Calculated properties

Sr5Mn5O13 in P4/m by r2SCAN+U -> maximum local magnetic moment 3.20 μ_B, saturation magnetization 0.00 T, energy of the lowest non-ferromagnetic order relative to the ferromagnetic state -24 meV per magnetic atom
alpha-CoV2O6 in C2/m by r2SCAN+U (remark: the magnetic order is undecided) -> maximum local magnetic moment 2.57 μ_B, saturation magnetization 0.00 T, energy of the lowest non-ferromagnetic order relative to the ferromagnetic state 0.0 meV per magnetic atom [observed: ordered moment = 4.77 μB (for Co, 4 K, neutron powder diffraction), saturation moment per atom = 0.5 μB (powder, in a saturating field, 2 K, SQUID-VSM)]